formula & space group & functional & atomic volume [A^3/atom] & expt. \\
\hline
GeSiCSn & R3m & DFT-PBEsol & 18.4 & - \\
Ag3NbTe2S2 & Cmm2 & PET-OMAD-S (machine-learned potential) & 28.5 & - \\
ordered InP0.5As0.5 & P-4m2 & GFN1-xTB (tight binding) & 27.2 & - \\
Sr2CaF6 & P-3m1 & PET-MAD-S 1.6+D3(BJ) (machine-learned potential) & 15.2 & - \\
Zr3Al & Pm-3m & EAM (force field) & 22.4 & volume 21.18 Å³/atom (diffraction) \\
ordered Zr0.25Ti0.75N & C2/m & DFT-PBE & 10.3 & - \\
cubic perovskite KMgF3 & Pm-3m & DFT-PBE & 13.3 & volume 12.67 Å³/atom (diffraction) \\
IrNiSi2 & Pmc21 & DFT-PBE & 13.4 & - \\
alpha-aluminum & - & DFT-PBE & 16.4 & volume 16.41 Å³/atom (diffraction) \\
GeS (germanium monosulfide) & R3m & DFT-PBE & 20.8 & GeS (Pnma): volume 20.54 Å³/atom (diffraction) \\
WMoSO3 & Amm2 & PET-MAD-S 1.6 (machine-learned potential) & 12.8 & - \\
NiAs-type CrSb & P63/mmc & PET-OMat-S (machine-learned potential) & 20.5 & volume 19.88 Å³/atom (diffraction) \\
SnGe3Si4C8 & R3m & DFT-PBEsol & 11.6 & - \\
fcc Ca & Fm-3m & DFT-PBE & 42.2 & volume 43.63 Å³/atom (299 K, diffraction) \\
Y4InN5 & Immm & DFT-PBEsol & 13.9 & - \\
B1 gallium(III) arsenide & - & GFN1-xTB (tight binding) & 19.6 & GaAs (F-43m): volume 22.59 Å³/atom (diffraction) \\